PBEsol gives Zr5Sc3Fe2Co6 [C2] (remark: doubtful: it relaxed to a cell whose proportions differ from the given one's by over 8%) a density of states within about 0.4 eV of the Fermi energy of 0.718 states/eV per atom, a spin polarization ratio near the Fermi energy of 12.52 %, a maximum local spin moment of 0.703 Bohr magnetons and a mixing enthalpy with respect to I4/mmm Sc4FeCo3 and I4/mmm Zr4FeCo3 of -25.16 meV atom⁻¹.
PBEsol predicts that Co2Pt3Ni [#147] has a density of states within about 0.4 eV of the Fermi energy of 1.171 states/eV per atom, a spin polarization ratio near the Fermi energy of -49.63 % and a maximum local spin moment of 1.916 Bohr magnetons.
OFR2 gives neutral Al on the Ta site (site 4 of 4) in Zr2Ta2AlC3 [#156] (48-site supercell) a density of states within about 0.4 eV of the Fermi energy of 0.369 states/eV per atom.
HSE06 predicts that a neutral Ti vacancy in TiNbMo6 [#123] (32-site supercell) has a density of states within about 0.4 eV of the Fermi energy of 0.589 states/eV per atom.
rVV10 gives a Ge substitutional on Se in 1T-VSe2 [#164] (1 out of 18) a density of states within about 0.4 eV of the Fermi energy of 0.688 states/eV per atom, a spin polarization ratio near the Fermi energy of 7.45 %, a cell spin magnetic moment of 4.921 Bohr magnetons and a maximum local spin moment of 1.119 Bohr magnetons.
r2SCAN+rVV10 gives L12 Fe3Ga a density of states within about 0.4 eV of the Fermi energy of 0.438 states/eV per atom, a spin polarization ratio near the Fermi energy of -45.17 % and a maximum local spin moment of 2.577 Bohr magnetons. Experiment gives Fe3Ga (Fm-3m) an ordered moment of 1.7 μB (for Fe).
optB86b-vdW predicts that a W substitutional on Al in H-phase Ti2AlC (1 out of 8) has a density of states within about 0.4 eV of the Fermi energy of 0.576 states/eV per atom.
PBEsol gives Pd substituting for Cu in Au3Cu [Pm-3m] (25% Pd) a density of states within about 0.4 eV of the Fermi energy of 0.307 states/eV per atom.
r2SCAN gives a neutral Y-on-Co antisite in Mg3Y2Co2 [Cmmm] (35-atom cell) a density of states within about 0.4 eV of the Fermi energy of 0.637 states/eV per atom, a spin polarization ratio near the Fermi energy of -8.58 %, a cell spin magnetic moment of 6.904 Bohr magnetons and a maximum local spin moment of 1.501 Bohr magnetons.
r2SCAN+rVV10 gives Hf2TiTe6 [#162] a density of states within about 0.4 eV of the Fermi energy of 0.378 states/eV per atom.
r2SCAN gives Ge substituting for As (site 4 of 4) in Ga5AlN2As4 [Cm] (1 in 12) a density of states within about 0.4 eV of the Fermi energy of 0.098 states/eV per atom.
r2SCAN predicts that a Hg substitutional on Al in Zr3AlC2 MAX phase (1 out of 6) has a density of states within about 0.4 eV of the Fermi energy of 0.309 states/eV per atom.
PBEsol predicts that MgMnSn [#129] has a density of states within about 0.4 eV of the Fermi energy of 0.643 states/eV per atom, a spin polarization ratio near the Fermi energy of -23.24 % and a maximum local spin moment of 2.467 Bohr magnetons.
SG4 gives IrAg2CuAl4 [#156] a density of states within about 0.4 eV of the Fermi energy of 0.247 states/eV per atom.
PBEsol predicts that VW7 [#123] has a density of states within about 0.4 eV of the Fermi energy of 0.431 states/eV per atom.
r2SCAN gives Hf substituting for Ta (site 2 of 4) in Ta2NbCN2 [Cm] (1 in 12) a density of states within about 0.4 eV of the Fermi energy of 0.416 states/eV per atom.